Calculated properties

compound	space group	case	method	remark	highest-frequency Γ mode without LO–TO splitting [cm^-1]	measured
Sc5C3N	P63mc	-	MACE-MPA-0 (machine-learned potential)	without LO-TO splitting	575	-
anti-ReO3-type sodium nitride	-	-	MACE-MPA-0 (machine-learned potential)	without LO-TO splitting	373	-
V3SnN	Pm-3m	-	GGA-PBEsol	without LO-TO splitting	637	-
MgHg3S3Te	Pmn2_1	on the lattice of CdHg3S3Te	PET-OMat-S+D3(BJ) (machine-learned potential)	without LO-TO splitting	330	-
Hf2ZrS2Se4	C2/m	-1% biaxial strain in the (001) plane	r²SCAN+D3(BJ)	without LO-TO splitting	313	-
Y2BiO2	I4/mmm	+2.4% biaxial strain in the (100) plane	r²SCAN	without LO-TO splitting	533	-
rock-salt scandium nitride	-	-	PET-OMat-S (machine-learned potential)	without LO-TO splitting	278	ScN (Fm-3m): highest zone-centre phonon 340.7 cm⁻¹ (film, spectroscopic ellipsometry)
Ba4Pt2ZnCuSb4	Imm2	-3% uniaxial strain along [001], other dimensions held	r²SCAN	without LO-TO splitting	201	-